First-principles data

formula & space group & system & method & remark & calculated band gap E_g [eV] & lab value \\
\hline
tetragonal Nb7V & I4/mmm & - & rev-vdW-DF2 & - & 0.0 & - \\
InB4N5 & Imm2 & at 3 GPa & HSE06 & - & 3.1 & - \\
monoclinic CdHgSeTe & Pm & ε_[001] = -1.6%, uniaxial & r2SCAN & doubtful: the gap is so narrow that the bands may be crossed or inverted & 0.1 & - \\
monoclinic AlGa3TiO8 & Cm & at p = 5 GPa & DD-PBE0+SOC & - & 5.2 & - \\
monoclinic In2C3N6 & C2/m & - & HSE06 & - & 2.4 & - \\
InGa3N4 & Amm2 & +1% biaxial strain in the (001) plane & GLLB-SC & - & 1.7 & InGa3N4 (alloy, P63mc): band gap 2.55 eV (film, 105 nm, 295 K, optical transmission) \\
cubic MgZrIrGa & F-43m & - & evGW0@r2SCAN & - & 1.4 & - \\
rhombohedral Ga4NP2As & R3m & - & HISS+SOC & - & 0.0 & - \\
monoclinic Ga2Al2As3Sb & C2 & -3% (001) biaxial strain, out-of-plane dimension fixed & HISS & - & 1.8 & - \\
trigonal Sc2AlN3 & P-3m1 & - & HSE06 & - & 1.4 & - \\
tetragonal Sc2CuO4 & P4/ncc & - & HSE06 & not the ground state & 2.7 & - \\
tetragonal Zn2SeTe & I-42d & - & r2SCANh & - & 2.3 & ZnSe0.5Te0.5 (alloy, F-43m): band gap 2.12 eV \\
BaPtZn & P-6m2 & - & HSEsol+SOC & - & 0.0 & - \\
trigonal KMgRhCl6 & P312 & same cell size and shape as RbMgRhCl6 & LDA & - & 1.7 & - \\
monoclinic Sc5GaN6 & P2/m & - & HSE06 & - & 1.3 & - \\
wurtzite SiC & - & ε_[0001] = -1.5%, uniaxial & TASK & - & 3.1 & unstrained SiC (2H, P63mc): band gap 3.3 eV (indirect) \\
MgYScPd2 & I-4m2 & - & HSE06 & - & 0.0 & - \\
trigonal RbNaZn2As2 & P-3m1 & - & r2SCANh & - & 1.3 & - \\
rhombohedral Cd4S2SeTe & R3m & ε_[1-100] = +1.5%, uniaxial & r2SCAN & - & 0.3 & - \\
hexagonal BaPd2Al & P63/mmc & - & HSE06 & - & 0.0 & - \\
L12 Fe3Ge & - & +1.6% (001) biaxial strain, out-of-plane dimension fixed & HSE06 & - & 0.0 & - \\
tetragonal CdZn2STe2 & I-4m2 & uniaxial ε_[001] = +3%, ε_⊥ = 0 & optB88-vdW & - & 0.5 & - \\
BeMg3S3Se & R3m & - & MVS & - & 3.6 & - \\
TiCo5 & Cmmm & - & r2SCAN+rVV10 & doubtful & 0.0 & - \\
La2Ru4ZnSn3 & P-4m2 & - & PBEsol+SOC & - & 0.0 & - \\
rhombohedral Ta2MoN3 & R32 & ε_[0001] = +2%, uniaxial & PBEsol & - & 0.0 & - \\
cubic FeV & Pm-3m & - & r2SCAN & doubtful & 0.0 & - \\
tetragonal NaLiGa2S4 & I-4 & - & HSE06 & - & 4.1 & - \\
ZrSnO4 & Cmmm & at 2 GPa & AK13 & - & 3.2 & - \\
high-pressure clinoenstatite (MgSiO3) & C2/c & at p = 8 GPa & WC & - & 5.0 & MgSiO3 (enstatite, Pbca) at ambient pressure: band gap 8.8 eV (300 K, normal-incidence specular reflectance) \\
orthorhombic Ba2YAlO5 & Imma & same cell size and shape as Ba2InAlO5 & HSE06 & - & 4.6 & - \\
tetragonal Hf3ZrCN3 & P4/mmm & - & HSE06 & - & 0.0 & - \\